Calculations on K2SiS3 in C2/m with HSE06 yield an atomic volume of 28.0 Å^3/atom.
Calculations on CaAgSb in P-6m2 with PBEsol yield an atomic volume of 25.0 Å^3/atom. In the lab, CaAgSb (Pnma) shows a volume of 24.75 Å³/atom (diffraction).
Calculations on V5Mo2 in I4/mmm with PBEsol yield an atomic volume of 13.6 Å^3/atom.
Calculations on Sn3PbTe4 in Pm-3m (P = 3 GPa) with LDA yield an atomic volume of 29.0 Å^3/atom.
With r2SCAN, we obtain for Ba2Bi2S7 in Imma an atomic volume of 28.7 Å^3/atom.
With HSE06, we obtain for sodium indate in R-3m (uniaxial strain ε = -2.4% along [1-100]) an atomic volume of 12.3 Å^3/atom.
Calculations on Cd2HgS3 in Cc with PET-OMat-S (machine-learned potential) yield an atomic volume of 26.4 Å^3/atom.
With r2SCAN+D3(BJ), we obtain for C5H5NTe3 in P-1 an atomic volume of 14.9 Å^3/atom.
Calculations on TiMn4In in F-43m with r2SCAN (remark: doubtful) yield an atomic volume of 16.7 Å^3/atom.
With r2SCAN, we obtain for β-NiMn ((001) in-plane biaxial strain of +0.5%) an atomic volume of 12.5 Å^3/atom. Experimentally, unstrained NiMn (Pm-3m) has a volume of 13.23 Å³/atom (diffraction).
With LDA, we obtain for Ba2IrO4 in I4/mmm ((001) in-plane biaxial strain of +2%) an atomic volume of 15.1 Å^3/atom.
Calculations on HfSn4S4Se6 in P3m1 with r2SCAN+D3(BJ) yield an atomic volume of 24.8 Å^3/atom.